Computed values

MACE-MPA-0 (machine-learned potential) predicts that Co4Pt5Cu (P4/mmm) (remark: without LO-TO splitting) has a highest-frequency Γ mode without LO–TO splitting of 225 cm⁻¹.
HSE06 gives SrMg₂Li₆ (Immm, no. 71) a calculated electronic band gap of 0.00 eV.
PBEsol gives Eu₂Au₄AgSn₃ (P4̄m2, no. 115) a magnetic moment of 1.39 μB/atom.
WC gives TiFeRhGe (F-43m) a ΔEf of -0.59 eV/atom.
When unstrained SnSe (orthorhombic layered, Pnma) is measured, the smallest direct gap is 1.06 eV (single crystal, 300 K, spectroscopic ellipsometry). DD-RSH-CAM predicts that alpha-stannous selenide (+2.4% [100]/[010] shear strain) has a calculated Eg^dir of 1.222 eV and a median of the energy distribution of optical transitions of 3.217 eV.
r2SCAN gives ε-iron monosilicide (ε_biax = -4.5% in the (110) plane) an energy at which optical absorption first reaches 10 per micrometre of 0.739 eV and an extinction coefficient at 193 nm of 2.067.
N12 predicts that PbGeSeO₆ (P312, no. 149) (-0.75% uniaxial strain parallel to [0001]) has a mean atomic volume of 12.6 A^3/atom.
r2SCAN+D3(BJ) predicts that C₄Cl₃CoO₄Ge (R3, no. 146) (constrained to the C₄Cl₃CoO₄Si lattice) has an isotropic shear modulus μ (Hill approximation) of 4.43 GPa, a Young's modulus (Voigt–Reuss–Hill average) of 11.65 GPa, an elastic stiffness constant C11 of 17.12 GPa, an elastic stiffness constant C12 of 9.51 GPa and an elastic stiffness constant C13 of 3.04 GPa.